[vdW-DF2] Fe3Ge [Pm-3m], +3% biaxial strain in the (001) plane: DOS within ~0.2 eV of EF = 0.771 states/eV per atom, mean Fermi velocity ⟨vF⟩ = 2.939 10⁵ m/s, spin polarization P close to the Fermi level = -19.55 %, largest single-site spin moment (m_max) = 2.386 μ_B; vs experiment: unstrained Fe3Ge (Pm-3m): ordered moment = 2.2 μB (for Fe, magnetization and Mossbauer spectroscopy)
[r2SCAN+rVV10] Si3N [Cmmm], at 3 GPa: volume = 24.5 Å^3/atom